1. (1 0 1) ordered ZnSn₀.₅Ge₀.₅N₂ surface (I-4), top layer a half-occupied layer of Zn, then N and Sn, from the bulk band edges: HSE06 E_vac − E_VBM 5.9 eV
2. (1 0 1) ZnBa₂Se₃ surface (Pnma), top layer Ba, then 2 Se and Se, from the bulk band edges: r2SCAN+rVV10 E_vac − E_VBM 3.6 eV
3. Cd3ZnSe4 (P-43m), (110) surface, ending in CdZnSe2 over Se, from the bulk band edges: HSE06 E_vac − E_VBM 6.3 eV
4. (0 1 0) strontium metaborate surface (Pbcn), top layer 2 O, then 2 B, from the bulk band edges: r2SCAN E_vac − E_VBM 6.8 eV
5. YMgScSe4 (Imma), (001) surface, ending in half a plane of Mg over Sc2Se4, from the bulk band edges: r2SCAN+rVV10 E_vac − E_VBM 6.1 eV
6. (1 0 0) ordered Ga₀.₂₅Al₀.₇₅N surface (Pmn2₁), top layer GaAlN₂, then Al₂N₂, from the bulk band edges: r2SCAN E_vac − E_VBM 6.3 eV
7. (3 1 0) GaCu₂DySr₂O₇ surface (Ima2), top layer Cu, then SrO₂, from the bulk band edges: r2SCAN (remark: 4f levels left out) E_vac − E_VBM 4.4 eV
8. Cu2ZnGeSe2S2 (Fmm2), (010) surface, ending in ZnGeS2 over Cu2Se2, from the bulk band edges: r2SCAN E_vac − E_VBM 5.4 eV
9. (1 1 0) ordered In₀.₂₅Al₀.₇₅As surface (P-43m), top layer As, then 2 Al, from the bulk band edges: r2SCAN E_vac − E_VBM 5.5 eV
10. (0 0 1) HfBa₂Te₂S₂ surface (I4/mmm), top layer Te, then Ba, from the bulk band edges: r2SCAN+rVV10 E_vac − E_VBM 4.9 eV
11. (0001) zirconium disulfide surface (R-3m), top layer S, then Zr, S and S, from the bulk band edges: HSE06 E_vac − E_VBM 6.9 eV [observed: ZrS2 (P-3m1): ionisation energy = 6.9 eV (single crystal, (001) face, photoemission threshold)]
12. (1 0 0) tellurium dioxide surface (C2), top layer O, then Te, from the bulk band edges: r2SCAN E_vac − E_VBM 6.5 eV
13. (0 0 1) lithium dysprosium tetraphosphate surface (C2/c), top layer a half-occupied layer of O, then O, a half-occupied layer of O and P, from the bulk band edges: r2SCAN (remark: 4f levels left out) E_vac − E_VBM 10.1 eV
14. (1 1 0) GaHg₂AgS₄ surface (I-42m), top layer a half-occupied layer of Hg, then S, from the bulk band edges: r2SCAN E_vac − E_VBM 6.0 eV
15. (0 0 1) PdNa₂F₄ surface (P2₁/c), top layer F, then Na, from the bulk band edges: r2SCAN E_vac − E_VBM 5.2 eV
16. (0 1 0) Zn₂CdO₃ surface (Cc), top layer CdZnO, then O, from the bulk band edges: HSE06 E_vac − E_VBM 6.5 eV